Computed values

crystal	space group	expt.	functional	remark	result
FeCo4Al3	P4/mmm, tetragonal	-	DFT (r2SCAN)	the magnetic order is undecided	largest atomic moment 3.03 μB; magnetisation 0.70 T; size of the spin polarisation at Fermi level 45 %; lead of parallel spins over the best other order 0.0 meV per magnetic atom
V5S8	C2/m	ordered moment 1.5 μB (for V, neutron diffraction)	DFT (r2SCAN)	-	largest atomic moment 1.77 μB; magnetisation 0.00 T; lead of parallel spins over the best other order -3 meV per magnetic atom